[PET-OMAD-S (machine-learned potential)] MgZrIrGa (F-43m, cubic) (remark: without LO-TO splitting): highest phonon wavenumber at q = 0 (without LO–TO splitting) = 301 1/cm
[MACE-MPA-0+D3(BJ) (machine-learned potential)] ScLiSe₂ (P-3m1, trigonal) (remark: without LO-TO splitting): highest phonon wavenumber at q = 0 (without LO–TO splitting) = 361 1/cm
[DFT (PBEsol)] CoPtSi2 (Pmn21) (remark: without LO-TO splitting): highest phonon wavenumber at q = 0 (without LO–TO splitting) = 487 1/cm
[r2SCAN meta-GGA] Nb₅Hf (C2/m, monoclinic), lattice parameters set to Nb₅V values (remark: without LO-TO splitting): highest phonon wavenumber at q = 0 (without LO–TO splitting) = 217 1/cm
[PET-MAD-S 1.6 (machine-learned potential)] L12 Pt₃Ga (remark: without LO-TO splitting): highest phonon wavenumber at q = 0 (without LO–TO splitting) = 191 1/cm
[PET-MAD-S 1.6 (machine-learned potential)] Rb₂AuCl (Cmcm, orthorhombic) (remark: without LO-TO splitting): highest phonon wavenumber at q = 0 (without LO–TO splitting) = 153 1/cm
[DFT (PBEsol)] Cu₂GaAlSe₄ (I-4, tetragonal), +3.6% shear deformation between [110] and [001] (remark: without LO-TO splitting): highest phonon wavenumber at q = 0 (without LO–TO splitting) = 347 1/cm
[PET-OMat-S (machine-learned potential)] Cs₃RbTe₂ (P-4m2, tetragonal), +0.75% (001) biaxial strain (remark: without LO-TO splitting): highest phonon wavenumber at q = 0 (without LO–TO splitting) = 72 1/cm
[HSE06 hybrid DFT] SrAlGaB₂O₇ (R3, rhombohedral), +3% (0001) biaxial strain (remark: without LO-TO splitting): highest phonon wavenumber at q = 0 (without LO–TO splitting) = 1258 1/cm
[DFT (PBEsol)] CuO (P4₂/mmc, tetragonal), uniaxial ε_[100] = -2.4%, ε⊥ = 0 (remark: without LO-TO splitting): highest phonon wavenumber at q = 0 (without LO–TO splitting) = 554 1/cm [measured: unstrained CuO (monoclinic (tenorite), C2/c): highest zone-centre phonon 625 cm⁻¹ (powder, 300 K, Raman spectroscopy)]
[SevenNet-0 (machine-learned potential)] LaYCu₂O₄ (P-3m1, trigonal) (remark: without LO-TO splitting): highest phonon wavenumber at q = 0 (without LO–TO splitting) = 754 1/cm
[r2SCAN meta-GGA] AlSn3Cu2 (Fmm2), -2.4% uniaxial strain along [010] (remark: without LO-TO splitting): highest phonon wavenumber at q = 0 (without LO–TO splitting) = 190 1/cm
[DFT (PBEsol)] SrMg₂H₆ (P4/mmm, tetragonal), pressurized to 12 GPa (remark: without LO-TO splitting): highest phonon wavenumber at q = 0 (without LO–TO splitting) = 2209 1/cm
[SevenNet-0 (machine-learned potential)] Cd2ZnTe3 (P3m1) (remark: without LO-TO splitting): highest phonon wavenumber at q = 0 (without LO–TO splitting) = 157 1/cm
[DFT (PBEsol)] Au₂PdZn (P4/mmm, tetragonal) (remark: without LO-TO splitting): highest phonon wavenumber at q = 0 (without LO–TO splitting) = 189 1/cm
[DFT (PBEsol)] Co₃Ni (Pm-3m, cubic), pressurized to 6 GPa (remark: without LO-TO splitting): highest phonon wavenumber at q = 0 (without LO–TO splitting) = 276 1/cm
[HSE06 hybrid DFT] Ir₂ZnGa (P4/mmm, tetragonal) (remark: without LO-TO splitting): highest phonon wavenumber at q = 0 (without LO–TO splitting) = 251 1/cm
[HSE06+D3] ZrAs2O6F2 (P-3m1), at 2 GPa (remark: without LO-TO splitting): highest phonon wavenumber at q = 0 (without LO–TO splitting) = 1053 1/cm
[PET-OMAD-S (machine-learned potential)] WTi₂Ru₅ (Fmm2, orthorhombic) (remark: without LO-TO splitting): highest phonon wavenumber at q = 0 (without LO–TO splitting) = 303 1/cm
[DFT (PBEsol)] Hf2RhCu3 (P4mm), at 4 GPa (remark: without LO-TO splitting): highest phonon wavenumber at q = 0 (without LO–TO splitting) = 215 1/cm
[HSE06 hybrid DFT] Y₂Ga₂AlN₅ (R-3m, rhombohedral) (remark: without LO-TO splitting): highest phonon wavenumber at q = 0 (without LO–TO splitting) = 698 1/cm
[MACE-MPA-0 (machine-learned potential)] BaPb2MgO (P4/mmm) (remark: without LO-TO splitting): highest phonon wavenumber at q = 0 (without LO–TO splitting) = 255 1/cm
[SevenNet-l3i5 (machine-learned potential)] Sn₅SSe₃Te (R3m, rhombohedral), uniaxial strain ∥ [0001]: +0.75% (remark: without LO-TO splitting): highest phonon wavenumber at q = 0 (without LO–TO splitting) = 199 1/cm
[r2SCAN meta-GGA] Ag₂CdSiTe₄ (I-42m, tetragonal) (remark: without LO-TO splitting): highest phonon wavenumber at q = 0 (without LO–TO splitting) = 346 1/cm
[HSEsol] C54 TiSi2 (Fddd), +2.4% uniaxial strain along [100] (remark: without LO-TO splitting): highest phonon wavenumber at q = 0 (without LO–TO splitting) = 456 1/cm
[HSE06 hybrid DFT] ZnIn2 (I4/mcm) (remark: without LO-TO splitting): highest phonon wavenumber at q = 0 (without LO–TO splitting) = 160 1/cm
[MACE-MPA-0 (machine-learned potential)] Nb₂P₃ (P-6m2, hexagonal) (remark: without LO-TO splitting): highest phonon wavenumber at q = 0 (without LO–TO splitting) = 478 1/cm
[DFT (PBEsol)] Zr₂Bi (I4/mmm, tetragonal), lattice parameters set to Ti₂Bi values (remark: without LO-TO splitting): highest phonon wavenumber at q = 0 (without LO–TO splitting) = 270 1/cm
[GFN1-xTB (tight binding)] WZrS₂Se₂ (P3m1, trigonal), -0.8% (0001) biaxial strain (remark: doubtful: it relaxed to a cell whose proportions differ from the given one's by over 8%; without LO-TO splitting): highest phonon wavenumber at q = 0 (without LO–TO splitting) = 379 1/cm
[HSE06 hybrid DFT] ScNi₄Ga (Cmmm, orthorhombic) (remark: without LO-TO splitting): highest phonon wavenumber at q = 0 (without LO–TO splitting) = 359 1/cm
[PET-MAD-S 1.6 (machine-learned potential)] AgSnGaF₆ (P312, trigonal) (remark: without LO-TO splitting): highest phonon wavenumber at q = 0 (without LO–TO splitting) = 517 1/cm
[DFT (PBEsol)] CsKSn₂O₃ (C2, monoclinic) (remark: without LO-TO splitting): highest phonon wavenumber at q = 0 (without LO–TO splitting) = 639 1/cm